FeSO3 (R-3): calculated and measured properties

Volume: measured: 12.26 Å³/atom (diffraction) | calculated: r2SCAN+U 12.31 Å³/atom